First-principles data

| Crystal | Symmetry | System | Theory | Result | experimental value |
|---|---|---|---|---|---|
| rhombohedral NaTaB₂O₆ | R3̄c | - | r²SCAN | volume 11 Å³/atom | - |
| trigonal TlGeSbTe₃ | P3m1 | - | r2SCAN+rVV10 | volume 31 Å³/atom | - |
| cotunnite-type thorium disulfide | - | - | r²SCAN | mean lattice thermal conductivity with one isotope of each element at 300 K by the Boltzmann equation in r2SCAN 2.55 W/(m K); share of the heat-carrying phonons' scattering that is by four-phonon collisions at 300 K by the Boltzmann equation in r2SCAN 11 % | - |
| rhombohedral lead phosphate | - | - | HSE06, on the structure from r2SCAN+rVV10 | electronic permittivity in HSE06 4.16 | - |
| cubic Cd₄B₆O₁₃ | I4̄3m | - | r²SCAN | calculated band gap 3.0 eV | - |
| orthorhombic CdBa₂As₂ | Cmc2₁ | - | r2SCAN with spin-orbit coupling | split-off energy of the valence edge in r2SCAN 0.186 eV; spin splitting at the valence edge in r2SCAN 1 meV; Rashba coefficient of the valence edge in r2SCAN 0.09 eV Å; share of the valence edge's spins on one axis in r2SCAN 78 %; overall share of the valence edge's spins on one axis in r2SCAN 78 % | - |
| LiSrSb | Pnma | gap: HSE06, wavelength: 589, thickness: 500 | r2SCAN+rVV10 with independent particles and HSE06's gap | electronic permittivity by independent particles 8.63 | - |
| CuGa5Se8 | P-42m | - | r²SCAN | density-of-states mass of the electrons 0.16 mₑ; electron mass in the lightest direction 0.16 mₑ; electron mass in the heaviest direction 0.19 mₑ; electrons' distance to the next band at their edge 0.67 eV; density-of-states mass of the holes 4.23 mₑ; hole mass in the lightest direction 0.93 mₑ | - |
| monoclinic BeN₃Cl | P2/c | - | r2SCAN+rVV10 | density 1.99 g/cm³; cohesive energy 4.37 eV/atom | - |
| tetragonal Cu₆CsP₂ | P4/mmm | - | r2SCAN+rVV10 | lowest optical vibration at Γ -25 cm⁻¹; highest vibration at Γ, without the longitudinal shift 355 cm⁻¹ | - |
| orthorhombic barium iodide | Pmn2₁ | - | r2SCAN+rVV10 | density 4.53 g/cm³; cohesive energy 3.76 eV/atom | BaI2 (Pnma): density = 5.15 g/cm³ (printed as specific gravity), cohesive energy = 237 kcal/mol |
| RbH | Cmcm | - | HSE | calculated band gap 3.7 eV | RbH (Fm-3m): optical gap = 4.91 eV (at an unstated temperature, by optical transmission) |
| cubic TiOs₂Si | Fm3̄m | - | GGA-PBE | net magnetic moment 0.0 μB/atom | - |
| Bi2MgI2 | R-3m | - | HSE | calculated band gap 0.9 eV | - |
| cubic RbSbBF₇ | P2₁3 | - | r²SCAN | density 3.51 g/cm³; energy above competing phases 17 meV/atom; cohesive energy 4.49 eV/atom | - |
| HgTaS2 | R-3m | - | r2SCAN+rVV10 | net magnetic moment 0.0 μB/atom | - |